Calculated properties

* SrSnS2 in P21/m, (010) surface, 4.1 Å film: GW (G0W0@r2SCAN) calculated Eg^dir 3.952 eV
* HgKC2N2I in Cmcm, No. 63, In replacing Hg, 1 in 6: PBEsol substitution energy E_sub 1.08 eV
* InTlF3 in C2/m, No. 12, (010) surface, 6.5 Å film: PBEsol IP 5.35 eV
* Cr3Si-type PtNb3, Si replacing Pt, 1 in 8: r2SCAN+SOC near-Fermi-level density of states (DOS, window half-width ≈ 0.4 eV) 0.902 states/eV per atom
* Cu4Ag5 in C2/m, No. 12, Ni replacing Ag (site 2 of 3), 1 in 20: BEEF-vdW near-Fermi-level density of states (DOS, window half-width ≈ 0.4 eV) 0.324 states/eV per atom
* ordered Sn0.5Ge0.25Si0.25 in I-42d, No. 122, (110) surface, 6.4 Å film, hydrogen-capped: MS1 IP 4.84 eV
* Y3NiAl3Ge2 in P-62m: PBEsol volume 18.8 Å³ per atom [experimental value: volume = 19.31 Å³/atom (diffraction)]
* In5Y4Sr in P4/mmm, No. 123, (110) surface, 5.3 Å film: PBEsol (remark: doubtful) near-Fermi-level density of states (DOS, window half-width ≈ 0.2 eV) 0.759 states/eV per atom